Simulation summary

[r2SCAN+rVV10] Cs3Sc6O4N4 (No. 11), (001) surface plane: surface energy = 0.07 J/m2
[r²SCAN] ScB3O6 (P63/m): formation energy = -2.85 eV/atom
[r2SCAN+rVV10] Ba3AuO4 (I4/mmm): formation energy = -2.28 eV/atom
[r²SCAN] NbReSi (No. 189): density = 11.45 g/cm³, energy above competing phases = 9 meV/atom, cohesive energy = 6.78 eV/atom, states at Fermi level = 0.70 per eV per atom
[HSE06] theta-Al2O3: formation energy = -3.13 eV/atom; vs measured: Al2O3 (phase not stated): formation enthalpy = -399 kcal/mol, or -3.46 eV/atom
[r²SCAN] TlAcW2O8 (No. 82), (101) surface plane: surface energy = 0.56 J/m2
[r²SCAN] Mg13InTe7Se7 (R3), temperature: 300, carriers: electrons, doping: 19: ratio of the best axis's peak power factor with electrons at 300 K by AMSET to the worst axis's at that doping = 2.2, peak figure of merit with electrons at 300 K for an assumed lattice = 0.07, electrons' deformation potential = 1.4 eV, electronic permittivity, as AMSET was given it = 5.1, static permittivity, as AMSET was given it = 8.1
[r²SCAN] Mg3Co2Ge (No. 227): volume = 15.6 Å³/atom
[r2SCAN+rVV10] ordered Cs0.5Rb0.5Ni6In7 (No. 160): density = 7.50 g/cm³, energy above competing phases = 12 meV/atom, cohesive energy = 3.70 eV/atom, states at Fermi level = 0.43 per eV per atom
[r2SCAN+rVV10] Pd8GeTe (P-4): formation energy = -0.25 eV/atom
[r2SCAN+rVV10] pyrochlore Pb2Ta2O7 (No. 227), (311) surface plane: surface energy = 0.91 J/m2
[HSE06] Y2ZnSe4 (Fd-3m): theoretical band gap = 1.06 eV
[r²SCAN] Mn3Co (P4/mmm): density = 7.19 g/cm³, energy above competing phases = 73 meV/atom, cohesive energy = 3.70 eV/atom, states at Fermi level = 0.67 per eV per atom
[HSE06] Ca5Bi2Mg2TeI6 (No. 156): formation energy = -1.45 eV/atom
[r²SCAN] Ca2VO4Cl (No. 57): volume = 15.5 Å³/atom; vs measured: volume = 15.56 Å³/atom (diffraction)
[r²SCAN] Er8Os5Cu3 (Pmm2), neutral Os vacancy (remark: 4f moments left out): change of the net moment by a vacancy = 0.00 μB